Simulation summary

Measurements on Ba2MnReO6 (Fm-3m) find a saturation moment per atom of 0.391 μB. r2SCAN predicts that double perovskite Ba2MnReO6 has a maximum magnetic moment on an individual atom of 4.11 μB, a magnetization of 0.34 T, a magnitude of the spin polarisation P at the Fermi energy of 100 % and an energy advantage of parallel spin alignment over the best alternative arrangement of 88 meV per magnetic atom.

revTPSS gives Co2NiGe2 (space group Pmma) (remark: the magnetic order is undecided) a maximum magnetic moment on an individual atom of 0.23 μB, a magnetization of 0.07 T, a magnitude of the spin polarisation P at the Fermi energy of 16 % and an energy advantage of parallel spin alignment over the best alternative arrangement of 2 meV per magnetic atom.

r2SCAN predicts that ordered Mn2Ga0.5Al2.5 (space group C2/m) has a maximum magnetic moment on an individual atom of 3.04 μB, a magnetization of 0.89 T, a magnitude of the spin polarisation P at the Fermi energy of 18 % and an energy advantage of parallel spin alignment over the best alternative arrangement of 24 meV per magnetic atom.

r2SCAN predicts that VFe6Ge (space group R3m) has a maximum magnetic moment on an individual atom of 2.85 μB, a magnetization of 1.65 T and a magnitude of the spin polarisation P at the Fermi energy of 38 %.